DFT results

Within optB88-vdW, Pb6C5Ge (P3m1) is found to have a volume per atom of 21.4 A^3/atom.
β-Mn₂V₂O₇ was studied in B3LYP, where its magnetic moment per atom equals 0.91 Bohr magnetons per atom.
GaInNAs (R3m, rhombohedral) (at 1 GPa) was studied in optB88-vdW, where its calculated band gap Eg equals 0.00 eV.
Within PBE+D3(BJ), Mo₄S₅Se₃ (P3m1, trigonal) (-1.2% biaxial strain in the (0001) plane) is found to have a volume per atom of 17.8 A^3/atom.
Within BLYP, K₂Te₃ (Pnma, orthorhombic) (+2.4% shear strain between [010] and [001]) is found to have a hole eff. mass (directional harmonic avg.) of 1.343 m_0.
Within PBEsol, Al₃GaP₄ (P4̄3m, cubic) (+1.5% uniaxial strain along [001]) is found to have a ΔE vs. the undeformed cell of 1.259 meV atom⁻¹ and a uniaxial normal stress (compression negative) of 1.336 GPa.
Within LDA (VWN), FePt (R3̄m, rhombohedral) is found to have a magnetic moment per atom of 1.56 Bohr magnetons per atom. In experiments on FePt (P4/mmm), the saturation moment per atom is 1.7 μB (magnetization).
ZnCu₂P₂ (I4/mmm, tetragonal) was studied in MACE-MPA-0 (machine-learned potential), where its softest optical mode frequency at q = 0 (negative if unstable) equals -107.4 cm-1.
Sn4C9Si3 (P3m1) (+2.4% biaxial strain in the (0001) plane) was studied in rVV10, where its density of electronic states g(E) within roughly 0.4 eV on either side of the Fermi level equals 0.157 states/eV per atom, its ΔE vs. the undeformed cell equals 14.76 meV atom⁻¹ and its average in-plane stress (tensile positive) equals 6.972 GPa.
An atomically thin sheet of Cd₂SnBr₆ was studied in LDA+U, where its electron affinity (EA) equals 4.24 eV.
Ni2SeS (P-6m2) (+1% uniaxial strain along [1-100]) was studied in PBE, where its mean transverse strain ε_trans equals -0.400 %.
SiF₄ (I4/mmm, tetragonal) (at 2 GPa) was studied in r2SCAN+D3(BJ), where its hole eff. mass (directional harmonic avg.) equals 2.155 m_0.
Os (P6₃/mmc, hexagonal) was studied in vdW-DF-cx, where its softest optical mode frequency at q = 0 (negative if unstable) equals 168.5 cm-1.
Nb₂RuCu (P4/mmm, tetragonal) was studied in r2SCAN, where its cell parameter a equals 3.008 Å, its lattice parameter c equals 6.831 Å, its volumetric mass density equals 9.418 g cm⁻³, its avg. NN distance rNN equals 2.724 Å, its minimum first-shell distance around Cu equals 2.735 Å and its maximum first-shell Cu–neighbour separation r_max equals 3.008 Å.
Sn₃SiC₄ (P4̄3m, cubic) (-0.8% biaxial strain in the (001) plane) was studied in SevenNet-l3i5 (machine-learned potential), where its volume per atom equals 14.6 A^3/atom.
ScNb₂ (P6₃/mmc, hexagonal) was studied in r2SCAN+rVV10, where its density of electronic states g(E) within roughly 0.2 eV on either side of the Fermi level equals 1.043 states/eV per atom.
Ga₃AlP₄ (P3m1, trigonal) (-1% uniaxial strain along [0001]) was studied in HSE06@PBE, where its calculated lowest direct bandgap equals 2.237 eV.
WRuN₂ (Pmm2, orthorhombic) was studied in SCAN, where its density of electronic states g(E) within roughly 0.2 eV on either side of the Fermi level equals 0.452 states/eV per atom and its average vF equals 3.313 10⁵ m/s.
AgZnSi (P6̄m2, hexagonal) was studied in PBE, where its enthalpy of formation equals 0.25 eV/atom.
SnGe₂C₃ (Cm, monoclinic) was studied in revPBE, where its hole eff. mass (directional harmonic avg.) equals 0.321 m_0.
ScAlN₂ (P3m1, trigonal) (at 5 GPa) was studied in PBEsol, where its C33 equals 160.7 GPa, its C44 equals 79.11 GPa, its Hill-averaged Poisson ratio equals 0.355, its vL (polycrystal) equals 8.420 km/s, its polycrystalline shear wave velocity equals 3.987 km/s and its Debye temperature from elastic constants equals 585.1 K.
Within PET-OMat-S (machine-learned potential), Nb₂WMoO₈ (Cmm2, orthorhombic) (remark: doubtful: it relaxed to a cell whose proportions differ from the given one's by over 8%) is found to have a K0 of 193 GPa.
Within r2SCAN, TaPbSe2 (P-6m2) (-3% uniaxial strain along [11-20]) (remark: without LO-TO splitting) is found to have an ω_max(Γ) of 282 cm-1.
NaLiAl2Se4 (P4/mmm) was studied in PET-OMAD-S (machine-learned potential), where its enthalpy of formation equals -0.72 eV/atom.